Computed values

1. SrLa2TeO7 (Cmcm): DFT-HSE06 E_form -2.63 eV/atom
2. MgCdZn2Be4Te8 (P1): DFT-HSE06 calculated energy band gap 2.76 eV
3. Sr3GeN3 (R-3): DFT-r2SCAN compression modulus 70 GPa
4. Mn2AsTe (P-6m2), (10-11) facet, slab: large: the study of adsorption in BEEF-vdW (on RPBE's structures) BEEF-vdW ensemble uncertainty in the O adsorption energy 0.13 eV
5. Na2ZnGeO4 (Pc): DFT-HSE06 V/N 13.4 Å³/atom; vs experimental value: volume = 13.26 Å³/atom (diffraction)
6. HfTiIr6 (Fm-3m): DFT-r2SCAN compression modulus 309 GPa
7. Zn4O3S (I-42m), (110) facet: DFT-r2SCAN E_surf 0.83 J/m2
8. ScIrTe (F-43m): DFT-r2SCAN magnetic moment 0.00 μB/atom
9. Sn2Se3 (R-3m): r²SCAN+rVV10 magnetic moment 0.00 μB/atom
10. TlZnScSe3 (R3m): DFT-HSE06 calculated minimum direct energy gap 2.20 eV, calculated electronic band gap Eg with SOC included 1.38 eV, crystallographic density Dx 6.01 g/cm^3, signed distance to the hull of all other phases (positive above) 25 meV atom⁻¹
11. CsHf6Zr3N12 (P31m): DFT-r2SCAN compression modulus 83 GPa
12. Cu3MoAsSe3 (R3m): GLLB-SC calculated difference between the direct and fundamental band gaps (GLLB-SC) 0.41 eV
13. Na4NiGe4O6 (F-43m): DFT-r2SCAN E_form -1.44 eV/atom
14. V13S27 (P21): r²SCAN+rVV10 E_form -1.00 eV/atom
15. ThFeGe2 (P21/m): DFT-r2SCAN E_form -0.49 eV/atom
16. CaY2Rh2GeSi2 (Cmcm), (010) facet: DFT-r2SCAN E_surf 1.00 J/m2